DFT results

Task: estimate the PBEsol+D3(BJ) result for Si₆SnC₅ in P31m.
Answer: calculated E_gap 0.63 eV

Q: What does PBE+D3 give for In₃AlGaN₂As₃ in Cm?
A: The calculated E_gap is 0.00 eV.

Task: estimate the HSE06@PBE result for NaLaHf₂O₆ in I4̄2m (remark: doubtful).
Answer: calculated E_gap 6.01 eV

Q: What does rev-vdW-DF2 give for FeCoNi in P3m1?
A: The calculated E_gap is 0.00 eV.

Task: estimate the GGA-PBE result for TiNiGe(1 0 0) in Pnma (12.3 Å film).
Answer: calculated E_gap 0.00 eV

Task: estimate the GGA-PBEsol result for the (0001) surface of Co2AlSi2 in P-3m1 (18.5 Å film).
Answer: calculated E_gap 0.00 eV

Q: What does PBE+D3(BJ) give for Ga₂BAsSb₂ in Imm2?
A: The calculated E_gap is 0.00 eV.

Q: What does GGA-PBE give for Sc₂AlN₃(0 0 1) in Immm (13.9 Å film)?
A: The calculated E_gap is 0.70 eV.

Q: What does PBE0@PBE give for wurtzite tin carbide(112̄0) in P6₃mc (7.1 Å film, hydrogen-capped)?
A: The calculated E_gap is 4.27 eV.

Experiment gives SrTiO3 (I4/mcm) a band gap of 3.25 eV (perovskite, single crystal, 8 K, time-gated photoluminescence).
Task: estimate the DFT-LDA result for tetragonal SrTiO3 in I4/mcm.
Answer: calculated E_gap 2.03 eV

In the lab, bulk ScN (Fm-3m) shows a band gap of 0.9 eV.
Q: What does r²SCAN give for the (110) surface of zinc-blende ScN in F-43m (10.3 Å film)?
A: The calculated E_gap is 1.89 eV.

Experimentally, bulk MgGeO3 (Pbca) has an optical gap of 5.68 eV (polycrystal, 295 K, diffuse reflectance).
Task: estimate the DFT-LDA result for magnesium metagermanate ilmenite(112̄0) (7.4 Å film).
Answer: calculated E_gap 2.71 eV

Task: estimate the PBEsol0 result for the (1 0 0) surface plane of lithium thiophosphate (Li₃PS₄) in I4̄2m (11.1 Å film).
Answer: calculated E_gap 4.04 eV

Q: What does GGA-PBE give for a slab model of the (101̄0) surface of MnZnTe₂ (about 11 Å thick, with Se for the outermost Te)?
A: The calculated E_gap is 0.00 eV.

Task: estimate the HSE06@PBE result for ordered Mg₀.₂₅Zn₀.₇₅S₀.₅Se₀.₅(112̄0) in P3m1 (3.9 Å film).
Answer: calculated E_gap 4.06 eV

Q: What does HSEsol give for SnGe₂Si₉ in P31m?
A: The calculated E_gap is 0.78 eV.

Task: estimate the GGA-PBEsol result for Fe₃Ru in Pm3̄m (remark: doubtful).
Answer: calculated E_gap 0.00 eV

Q: What does vdW-DF-cx give for a slab model of the (112̄0) surface of HfWC (about 8 Å thick)?
A: The calculated E_gap is 0.00 eV.

Q: What does GGA-PBE give for a nanosheet of TiSnSe₄ in P2/m (1 layer)?
A: The calculated E_gap is 0.00 eV.

Task: estimate the LDA+U result for the (1 0 1) surface plane of cupric oxide (CuO) in P4₂/mmc (7.6 Å film).
Answer: calculated E_gap 0.00 eV

Q: What does GGA-PBE give for Co₃ZnSi₅ in P3m1?
A: The calculated E_gap is 0.00 eV.

Q: What does PBE0@PBE give for a nanosheet of tungsten dioxide (WO₂) in P6₃/mmc (4 layers)?
A: The calculated E_gap is 2.51 eV.

Task: estimate the HSE result for InAl₅As₆ in P3m1.
Answer: calculated E_gap 1.81 eV

Task: estimate the HSE result for a sheet of Al4Te2SeS.
Answer: calculated E_gap 1.91 eV